DFT results

crystal & space group & case & experiment & functional & remark & result \\
\hline
hexagonal LuNiPb & P6$_{3}$mc, no. 186 & at 8 GPa & - & DFT (r2SCAN) & - & mean atomic volume 19.0 Å3/atom \\
tetragonal Fe$_{3}$Pt$_{2}$Ni$_{5}$ & P4/mmm, no. 123 & - & - & DFT (PBEsol) & - & net magnetic moment μ 1.14 Bohr magnetons per atom \\
AsN2F5 & Immm & - & - & HSE06+D3 & doubtful: two programs disagree under rev-vdW-DF2 & calculated energy band gap 6.59 eV \\
tetragonal BiSbOS$_{2}$ & P4/nmm, no. 129 & - & - & MACE-MPA-0+D3(BJ) (machine-learned potential) & - & mean atomic volume 20.8 Å3/atom \\
tetragonal PuGa & P4/mmm, no. 123 & - & - & PET-OMat-S (machine-learned potential) & not the ground state & energy per atom referenced to the I4/mmm structure 11.34 meV/atom \\
triclinic Sc$_{2}$Si$_{4}$O$_{11}$ & P$\bar{1}$, no. 2 & - & - & r²SCAN+D3(BJ) & - & E$_{form}$ -3.18 eV per atom \\
tetragonal RhPt$_{5}$Al$_{4}$ & P4/mmm, no. 123 & - & - & DFT (r2SCAN) & - & mean atomic volume 14.4 Å3/atom \\
orthorhombic Zn$_{3}$SeTe$_{2}$ & C222, no. 21 & +0.75% biaxial strain in the (001) plane & - & PBE0 & - & calculated energy band gap 1.68 eV \\
monoclinic La$_{4}$Al$_{3}$In & C2/m, no. 12 & - & - & PET-OMAD-S (machine-learned potential) & - & compression modulus 54 GPa \\
trigonal SrNiSO$_{6}$ & P312, no. 149 & - & - & MACE-MPA-0+D3(BJ) (machine-learned potential) & without LO-TO splitting & top zone-centre optical mode 719 cm^-1 \\
rhombohedral Ga$_{7}$P$_{2}$Bi$_{4}$Sb & R3m, no. 160 & - & - & HSE12s & doubtful & calculated energy band gap 0.20 eV \\
orthorhombic URe$_{2}$ & Cmcm, no. 63 & +2% biaxial strain in the (001) plane & - & DFT (r2SCAN) & - & electronic density of states near the Fermi level (within about 0.4 eV) 1.526 states/eV per atom; E(ε) − E(0) 13.04 meV/atom; mean in-plane normal stress in the tension-positive convention 5.589 GPa \\
cubic ScHfIrCo & F$\bar{4}$3m, no. 216 & +2% biaxial strain in the (110) plane & - & PBEsol+DMFT & - & largest lasting magnetic moment of any d shell in the paramagnetic regime 0.639 μB; max. instantaneous d moment 1.512 μB; effective mass enhancement 1.901 \\
tetradymite-type Bi$_{2}$Se$_{2}$Te & - & +1.2% uniaxial strain along [0001] & - & r²SCAN+D3(BJ) & - & m$_{e}$* 0.15 m_0 \\
orthorhombic Ba$_{2}$PtPdGe$_{4}$ & Amm2, no. 38 & - & - & DFT (PBEsol) & - & E$_{form}$ -0.71 eV per atom \\
Cu2CaGeS2Te2 & P1 & - & - & DFT (r2SCAN) & - & directional harmonic mean hole mass ⟨1/m$_{h}$*⟩⁻¹ 0.381 m_0 \\
monoclinic Pd$_{4}$AgAu$_{2}$ & C2/c, no. 15 & - & - & DFT (PBEsol) & - & E$_{form}$ -0.06 eV per atom \\
Sr3Mg2Cu2As4 & P-3m1 & - & - & r²SCAN0 & - & calculated minimum vertical band gap 2.165 eV \\
CsAlS2 & C2/c & -2.25% uniaxial strain along [010] & - & HLE17 & - & m$_{e}$* 0.40 m_0 \\
rhombohedral CdHfF$_{6}$ & R$\bar{3}$, no. 148 & - & - & DFT (r2SCAN) & - & m$_{e}$* 0.64 m_0 \\
tetragonal Cu$_{3}$AgIn$_{5}$ & I$\bar{4}$m2, no. 119 & - & - & DFT (LDA) & - & mean atomic volume 19.1 Å3/atom \\
fergusonite yttrium niobate & C2/c, no. 15 & -1.5% biaxial strain in the (010) plane & unstrained YNbO4 (C2/c): band gap = 4.1 eV & hybrid DFT (HSE06) & - & calculated minimum vertical band gap 5.478 eV; E(ε) − E(0) 6.639 meV/atom; mean in-plane normal stress in the tension-positive convention -5.637 GPa \\
CsPbI3 & Cmcm & - & - & HSE06@PBE & - & calculated minimum vertical band gap 3.045 eV \\
tetragonal Au$_{12}$InSn$_{2}$ & I4/m, no. 87 & - & - & DFT (r2SCAN) & - & electronic density of states near the Fermi level (within about 0.4 eV) 0.260 states/eV per atom \\
Cd2LaRh & Cmcm & +2% uniaxial strain along [010] & - & TM & - & electronic density of states near the Fermi level (within about 0.2 eV) 0.575 states/eV per atom \\
CsBH2F2 & P1 & - & - & DFT (PBEsol) & - & Hill-averaged shear modulus G$_{H}$ 5.80 GPa; Hill-averaged Young's modulus 15.19 GPa; maximum phonon frequency at Γ (simulation cell) 2356 cm^-1; energy relative to the ordered Imm2 structure -20.77 meV/atom; Poisson's ratio ν$_{H}$ in the Hill approximation 0.309; isotropic aggregate V$_{P}$ 2.656 km/s \\
α-lead dioxide & Pbcn, no. 60 & at 2 GPa & - & hybrid DFT (HSE06) & - & calculated minimum vertical band gap 0.275 eV \\
tetragonal Co$_{4}$Cu$_{3}$ & I4/mmm, no. 139 & on the lattice of Co4Pt3 & - & EAM (force field) & - & compression modulus 100 GPa \\
monoclinic titanium trisulfide & P2$_{1}$/m, no. 11 & - & band gap = 0.9 eV (77 K, photocurrent spectroscopy) & DFT (LDA) & doubtful: the gap is so narrow that the bands may be crossed or inverted & calculated energy band gap 0.10 eV \\
monoclinic Ru$_{2}$Hf$_{2}$C$_{3}$ & C2/m, no. 12 & +0.75% uniaxial strain along [001] & - & DFT (PBEsol) & - & electronic density of states near the Fermi level (within about 0.2 eV) 0.515 states/eV per atom; E(ε) − E(0) 0.580 meV/atom; σ (uniaxial, tension positive) 2.159 GPa \\
RbKBa2Sb2 & P-6m2 & - & - & hybrid DFT (HSE06) & - & calculated energy band gap 0.88 eV \\
rhombohedral BaBi$_{2}$HfO$_{6}$ & R3, no. 146 & - & - & DFT (r2SCAN) & - & m$_{e}$* 0.89 m_0 \\